DFT results

1. monoclinic InBY<sub>4</sub>Sb<sub>6</sub> in No. 8: MACE-MPA-0 (machine-learned potential) enthalpy of formation -0.31 eV atom⁻¹
2. orthorhombic In<sub>3</sub>Cd<sub>2</sub>NaBa<sub>6</sub> in No. 71: PET-MAD-S 1.6 (machine-learned potential) VRH shear modulus G 13.16 GPa, Young's modulus E in the Hill approximation 33.06 GPa, highest Γ-point phonon frequency of the simulation cell 129.1 cm^-1, formation energy referenced to the Fm-3m phases of Ba<sub>2</sub>CdIn and Ba<sub>2</sub>NaIn -3.186 meV per atom, VRH Poisson's ratio 0.256, longitudinal wave velocity of the polycrystalline aggregate 2.833 km/s
3. trigonal TiNbSSe<sub>3</sub> in No. 156: HSE06+D3(BJ) calculated E<sub>gap</sub> 0.00 eV
4. triclinic Si<sub>2</sub>MoWO<sub>10</sub> in No. 2: SevenNet-0 (machine-learned potential) compression modulus 69 GPa
5. rhombohedral Bi<sub>2</sub>BaS<sub>4</sub> in No. 166: LDA mean atomic volume 26.4 A^3/atom
6. CsRbH2Cl4 in I422: r²SCAN m<sub>e</sub>* 0.44 m0
7. ZnCd2SeSTe in C2: WC calculated E<sub>gap</sub> 0.39 eV
8. rhombohedral ordered In<sub>0.8</sub>Al<sub>0.2</sub>N in No. 160: r²SCAN lowest Γ-point phonon frequency excluding acoustic modes (imaginary reported as negative) 55.42 cm^-1, mean κ<sub>lat</sub> (T = 300 K) 47.28 W m-1 K-1, κ<sub>lat</sub> ⊥ c at room temperature 54.45 W m-1 K-1, isotropic average of the lattice thermal conductivity tensor at room temperature in the absence of isotopic disorder 47.62 W m-1 K-1
9. tetragonal ordered Cd<sub>0.25</sub>Zn<sub>0.75</sub>O in No. 115: vdW-DF2 calculated E<sub>gap</sub> 0.23 eV; vs measured: Cd0.25Zn0.75O (alloy, P63mc): band gap = 2.46 eV (film, near-band-edge luminescence)
10. orthorhombic NiMoTi<sub>2</sub> in No. 65: r²SCAN cell parameter a 4.396 Å, lattice parameter b 4.400 Å, c-axis lattice parameter 6.032 Å, density 7.127 g/cm³, average distance from each atom to its closest neighbor 2.662 Å, average distance from Ti to its 14 nearest neighbors 2.843 Å
11. tetragonal lithium orthoniobate in No. 139: optB88-vdW mean atomic volume 9.1 A^3/atom; vs measured: Li3NbO4 (C2/m): volume = 9.39 Å³/atom (20 K, diffraction)
12. monoclinic GeSe<sub>2</sub>O<sub>6</sub> in No. 14, under biaxial strain of -0.5% in the (100) plane: r²SCAN distance from O to its farthest first-shell neighbor 1.901 Å, strain perpendicular to the (100) plane 0.195 %
13. orthorhombic Ca<sub>2</sub>CO<sub>4</sub> in No. 62, constrained to the Ca<sub>2</sub>SiO<sub>4</sub> lattice: RS-DDH calculated E<sub>g</sub>^dir 6.598 eV
14. rutile lead dioxide: rSCAN mean atomic volume 14.2 A^3/atom; vs measured: volume = 13.88 Å³/atom (diffraction)
15. orthorhombic CuMo<sub>3</sub> in No. 71, constrained to the Mo<sub>3</sub>Ag lattice: r2SCAN+SOC D(E) averaged from about 0.2 eV below to about 0.2 eV above E<sub>F</sub> 0.794 states/eV per atom, Fermi-surface average of v<sub>F</sub> 3.951 10⁵ m/s
16. rhombohedral WLi<sub>3</sub>O<sub>3</sub>F<sub>3</sub> in No. 146: Hartree-Fock mean atomic volume 10.5 A^3/atom
17. tetragonal tungsten digermanide in No. 139: r²SCAN mean atomic volume 15.1 A^3/atom
18. rhombohedral RbCsHCl in No. 160, under biaxial strain of -0.8% in the (0001) plane: LDA mean atomic volume 30.9 A^3/atom
19. monoclinic SrAsH in No. 11, under biaxial strain of -0.8% in the (010) plane: HSE mean atomic volume 22.2 A^3/atom
20. trigonal Al<sub>3</sub>Ga<sub>3</sub>P<sub>4</sub>As<sub>2</sub> in No. 156: HSE calculated E<sub>gap</sub> 2.16 eV
21. tetragonal Ru<sub>3</sub>Nb in No. 139: HSE D(E) averaged from about 0.2 eV below to about 0.2 eV above E<sub>F</sub> 0.800 states/eV per atom, Fermi-surface average of v<sub>F</sub> 5.674 10⁵ m/s
22. monoclinic CdCu<sub>2</sub>SiSTe<sub>3</sub> in No. 8: HSE cell parameter a 8.437 Å, lattice parameter b 8.523 Å, c-axis lattice parameter 7.053 Å, density 5.485 g/cm³, average distance from each atom to its closest neighbor 2.400 Å, β (conventional cell) 125.4 deg
23. Mo7Ge in Pm-3: MACE-MPA-0 (machine-learned potential) compression modulus 270 GPa
24. rhombohedral AlAu<sub>2</sub>NaF<sub>6</sub> in No. 148: GGA-PBEsol (remark: without LO-TO splitting) maximum zone-center phonon frequency (no LO-TO splitting) 534 cm^-1
25. tetragonal Ga<sub>2</sub>AgLiS<sub>4</sub> in No. 82: TASK calculated E<sub>g</sub>^dir 3.455 eV
26. tetragonal AuScLa<sub>2</sub> in No. 99: GGA-PBEsol product of resistivity and electron mean free path in the ab plane 9.920 10⁻¹⁶ Ω m², ρλ along the c-axis 13.26 10⁻¹⁶ Ω m²
27. cubic barium yttrium oxide in No. 227, under biaxial strain of +2.25% in the (110) plane: r²SCAN calculated E<sub>gap</sub> 3.80 eV
28. monoclinic AlInPSb in No. 11: GGA-PBEsol (remark: without LO-TO splitting) maximum zone-center phonon frequency (no LO-TO splitting) 371 cm^-1
29. orthorhombic Y<sub>2</sub>MgO<sub>4</sub> in No. 63: GGA-PBEsol m<sub>e</sub>* 0.95 m0
30. monoclinic ordered Sn<sub>0.25</sub>Si<sub>0.75</sub>O<sub>2</sub> in No. 12: PET-OMAD-S (machine-learned potential) compression modulus 260 GPa
31. Cu5Sn in R32: GGA-PBEsol electrical resistivity at 300 K 7.1 micro-ohm cm; vs measured: Cu5Sn (phase not stated): resistivity = 27.5 μΩ cm (298 K)
32. rhombohedral ordered PbSe<sub>0.8</sub>Te<sub>0.2</sub> in No. 160: HSE mean atomic volume 34.1 A^3/atom